DFT results

Task: estimate the DFT (LDA) result for tetragonal LiO (lithium oxide) (#136) (at a pressure of 10 GPa).
Answer: volume 7.6 Å³ per atom
In experiments on LiO (P63/mmc) at ambient pressure, the volume is 8.47 Å³/atom (diffraction).

Q: What does DFT-r2SCAN give for Y3Zn2Ga (C2/m)?
A: The volume is 22.7 Å³ per atom.

Task: estimate the DFT-HSE06 result for rhombohedral Ba$_{2}$KO$_{6}$At (#148).
Answer: volume 17.5 Å³ per atom

Q: What does AM05 give for cubic Cs$_{2}$LiTlCl$_{6}$ (cesium lithium thallium chloride) (#225)?
A: The volume is 28.8 Å³ per atom.

Q: What does HSE03+SOC give for cubic Mo$_{3}$Rh intermetallic (#223)?
A: The volume is 15.0 Å³ per atom.

Q: What does DFT-PBEsol give for MgCdZn2Te4 (P-42m)?
A: The volume is 30.7 Å³ per atom.

Task: estimate the DFT-r2SCAN result for La2SSeH2 (P-3m1).
Answer: volume 19.0 Å³ per atom

Task: estimate the PET-OMAD-S (machine-learned potential) result for orthorhombic MoNi$_{5}$ intermetallic (#65) (at a pressure of 4 GPa).
Answer: volume 10.9 Å³ per atom

Q: What does PET-MAD-S 1.6 (machine-learned potential) give for orthorhombic BeZnS$_{2}$ (beryllium zinc sulfide) (#31)?
A: The volume is 16.9 Å³ per atom.

Task: estimate the SOGGA11 result for BaCa (R-3m).
Answer: volume 63.4 Å³ per atom

Task: estimate the rVV10 result for tetragonal Cu$_{2}$CrS$_{4}$ (copper chromium sulfide) (#121) (at a pressure of 8 GPa).
Answer: volume 17.1 Å³ per atom

Q: What does DFT-r2SCAN give for cubic Rb$_{2}$SiF$_{6}$?
A: The volume is 16.4 Å³ per atom.